Simulation summary

Gd$_{3}$YCu$_{2}$O$_{8}$ [Amm2, no. 38] was studied in r2SCAN, where its largest on-site spin moment equals 6.911 μ_B.

Within r2SCAN, a (100)-oriented GeSi$_{5}$ surface [Pmn2$_{1}$, no. 31] (7.7 Å slab, dangling bonds saturated with H) is found to have a calculated band gap of 1.44 eV.

Within r2SCAN, Sn5GeSi6C4 [Fmm2] is found to have a mass density of 4.895 g/cm3, a mean nearest-neighbour distance of 2.210 Å, a unit-cell parameter a of 7.360 Å, a b-axis lattice constant of 7.548 Å, a unit cell dimension c of 21.56 Å and a mean separation ⟨d⟩ between germanium and its 4 closest neighbors of 2.063 Å.

Within PBEsol, Mg$_{2}$Zn$_{3}$SSe$_{4}$ [Cm, no. 8] is found to have an effective mass of electrons of 0.14 m_0.

Within PBEsol+D3, the Cd$_\text{In}$ defect in ordered In$_{0.25}$Ga$_{0.75}$ [P4mm, no. 99] (substituted fraction x = 1/8) (remark: doubtful: it includes the strain energy of another functional's geometry) is found to have a ΔE$_{sub}$ of -0.04 eV.

Within r2SCAN, TaNbAu [P4/nmm, no. 129] is found to have a cell volume per atom of 17.7 Å³ per atom.

Within HISS, K$_{2}$HOCl [P2$_{1}$/m, no. 11] is found to have a calculated smallest direct gap of 6.281 eV.

Within HSE06, CdTlN3O6 [R3] is found to have a unit-cell parameter a of 7.717 Å and a unit cell dimension c of 9.313 Å. In the lab, CdTlN3O6 (R3) shows a = 7.62 Å (powder X-ray diffraction).